When a neutral Nb vacancy in Hf5NbN6 in P-6m2 (48-atom cell) is calculated with r2SCAN+SOC, the average DOS within approximately ±0.4 eV of the Fermi level is 0.252 states/eV per atom.

When A15 V3Sb in Pm-3n, cubic is calculated with HSEsol, the average DOS within approximately ±0.4 eV of the Fermi level is 0.351 states/eV per atom.

We ran GGA-PBEsol on Sc4TiN4 in I4/m, tetragonal and found that its average DOS within approximately ±0.4 eV of the Fermi level is 0.403 states/eV per atom.

When a Zn atom occupying a Sn lattice site (ZnSn) in U2Ru2Sn in P4/mbm, tetragonal (1/6 substitution) is calculated with HSE06 hybrid DFT, the average DOS within approximately ±0.4 eV of the Fermi level is 0.726 states/eV per atom.

When a Pt atom occupying an Ir lattice site (PtIr) (site 1 of 3) in Ca2Ir4InGe3 in C222, orthorhombic (1/12 substitution) is calculated with GGA-PBEsol, the average DOS within approximately ±0.4 eV of the Fermi level is 0.436 states/eV per atom.

We ran PBEsol+D3(BJ) on Ge5As in C2/m, monoclinic and found that its average DOS within approximately ±0.4 eV of the Fermi level is 0.462 states/eV per atom.

When a Hf atom occupying a Nb lattice site (HfNb) in CuAu-type NbIr (1/16 substitution) is calculated with r2SCAN meta-GGA, the average DOS within approximately ±0.4 eV of the Fermi level is 0.783 states/eV per atom.

When IrCo3Ag3Cu in P-4m2, tetragonal is calculated with r2SCAN meta-GGA, the average DOS within approximately ±0.4 eV of the Fermi level is 0.682 states/eV per atom, the spin polarization near EF is -61.74 % and the largest single-site spin moment (m_max) is 2.094 μB.

We ran OFR2 on a neutral Ni vacancy defect (Va_Ni) in Ta2V3Ni in R-3m, rhombohedral (24-atom supercell) and found that its average DOS within approximately ±0.4 eV of the Fermi level is 1.181 states/eV per atom.

When a neutral Mg-on-Pd antisite in Mg2Sc2Pd in I4/mmm (25-atom cell) is calculated with rMS-RPBEl (remark: doubtful: the average over energy may be far from the value at the Fermi level itself, and can even change the other way), the average DOS within approximately ±0.4 eV of the Fermi level is 0.738 states/eV per atom.

When a neutral Y vacancy defect (VY) in YZr3N4 in Pm-3m, cubic (32-atom supercell) is calculated with v2-sregTM, the average DOS within approximately ±0.4 eV of the Fermi level is 0.245 states/eV per atom.

When Ta2WMo3N4 in P4mm, tetragonal is calculated with r2SCAN+rVV10, the average DOS within approximately ±0.4 eV of the Fermi level is 0.286 states/eV per atom.

We ran rev-vdW-DF2 on a neutral Pd vacancy defect (VPd) (11-fold site) in MgPd5Ga in P4/mmm, tetragonal (28-atom supercell) and found that its average DOS within approximately ±0.4 eV of the Fermi level is 0.653 states/eV per atom.

We ran r2SCAN+D3(BJ) on MgCu2Zn3O6 in P31m and found that its average DOS within approximately ±0.4 eV of the Fermi level is 0.329 states/eV per atom, its spin polarization near EF is -81.19 % and its largest single-site spin moment (m_max) is 0.648 μB.

When Sc3Rh4Ga in R-3m is calculated with HSE03 (remark: doubtful: the average over energy may be far from the value at the Fermi level itself, and can even change the other way), the average DOS within approximately ±0.4 eV of the Fermi level is 0.225 states/eV per atom.

We ran r2SCAN+D3(BJ)-ATM+SOC on Ba2Zn4InGe3 in P-4m2, tetragonal and found that its average DOS within approximately ±0.4 eV of the Fermi level is 0.264 states/eV per atom.

Measurements on MnCoGe (P63/mmc) find an ordered moment of 2.4 μB (hexagonal Ni2In-type, for Mn, NMR). We ran GGA-PBEsol on hexagonal MnCoGe and found that its average DOS within approximately ±0.4 eV of the Fermi level is 0.789 states/eV per atom, its spin polarization near EF is -11.99 % and its largest single-site spin moment (m_max) is 2.502 μB.

We ran r2SCAN meta-GGA on MgLaYAg in P4mm, tetragonal and found that its average DOS within approximately ±0.4 eV of the Fermi level is 0.943 states/eV per atom.

When Ti4WAl2C3 in R3m, rhombohedral is calculated with AM05, the average DOS within approximately ±0.4 eV of the Fermi level is 0.353 states/eV per atom.

When a Li atom occupying a Pt lattice site (LiPt) in Pt2B in P63/mmc, hexagonal (25% Li doping) is calculated with GGA-PBEsol, the average DOS within approximately ±0.4 eV of the Fermi level is 0.420 states/eV per atom.

We ran r2SCAN meta-GGA on a neutral Ca-on-Al antisite defect (CaAl) (site 1 of 5) in Ca2AgAl7 in P4mm, tetragonal (40-atom supercell) and found that its average DOS within approximately ±0.4 eV of the Fermi level is 0.279 states/eV per atom.

We ran HISS on Ag3Zn3Al in P63/m, hexagonal and found that its average DOS within approximately ±0.4 eV of the Fermi level is 0.190 states/eV per atom.

We ran r2SCAN+SOC on Ga substituting for Al in Zr2Al2Si2C5 in R-3m (12.5% Ga) (remark: doubtful: differences from other cells or methods may come from unequal k-meshes, smearings or other settings) and found that its average DOS within approximately ±0.4 eV of the Fermi level is 0.130 states/eV per atom.

We ran SCAN on C substituting for N (next to 1 Al) in Ga2AlNAs2 in P3m1 (25% C) and found that its average DOS within approximately ±0.4 eV of the Fermi level is 0.157 states/eV per atom.

When a Hf atom occupying a Zr lattice site (HfZr) in ZrNbN2 in P63mc, hexagonal (25% Hf doping) is calculated with GGA-PBEsol, the average DOS within approximately ±0.4 eV of the Fermi level is 0.358 states/eV per atom.

We ran TASK on a neutral Mg-on-Ni antisite defect (MgNi) (site 2 of 2) in Mg5CuNi2O8 in P4/mmm, tetragonal (32-atom supercell) (remark: doubtful) and found that its average DOS within approximately ±0.4 eV of the Fermi level is 0.073 states/eV per atom, its spin polarization near EF is 66.78 %, its net spin magnetization integrated over the cell is 4.139 μB and its largest single-site spin moment (m_max) is 1.656 μB.

When a Si atom occupying a Ga lattice site (SiGa) (site 3 of 3) in Y2PdCu3Ga4 in C222, orthorhombic (1/12 substitution) is calculated with HSE06 hybrid DFT, the average DOS within approximately ±0.4 eV of the Fermi level is 0.398 states/eV per atom.

We ran r2SCAN+rVV10 on a Mn atom occupying a Ti lattice site (MnTi) in ordered Zr0.5Ti0.5As in P63mc, hexagonal (1/8 substitution) and found that its average DOS within approximately ±0.4 eV of the Fermi level is 0.457 states/eV per atom, its spin polarization near EF is 3.75 %, its net spin magnetization integrated over the cell is 4.342 μB and its largest single-site spin moment (m_max) is 4.076 μB.

When an Al atom occupying a Sn lattice site (AlSn) in NiAs-type SnCu in P63/mmc, hexagonal (1/16 substitution) is calculated with GGA-PBEsol, the average DOS within approximately ±0.4 eV of the Fermi level is 0.291 states/eV per atom.

When a neutral Au vacancy defect (VAu) (14-fold site) in Sc4Au3In in R-3m, rhombohedral (32-atom supercell) is calculated with r2SCAN meta-GGA, the average DOS within approximately ±0.4 eV of the Fermi level is 0.743 states/eV per atom.

We ran HSE06 hybrid DFT on NbTi5C6 in P2/m, monoclinic and found that its average DOS within approximately ±0.4 eV of the Fermi level is 0.160 states/eV per atom.

When V substituting for Mo in HfMoN2 in P-6m2 (12.5% V) is calculated with r2SCAN meta-GGA, the average DOS within approximately ±0.4 eV of the Fermi level is 0.419 states/eV per atom.